a Pourbaix diagram (r2SCAN+U, with tabulated energies of ions and oxides) run on MnFeO3(OH) in Pmn21, pH: 13 finished: ΔG_pbx (pH 13, 1.23 V) = 0.00 eV/atom, fraction of non-O, non-H atoms dissolved or released as gas at pH 13 and 1.23 V = 0.0 %, volume of oxygen-bearing solid decomposition products relative to the original volume at 1.23 V and pH 13 = 0.0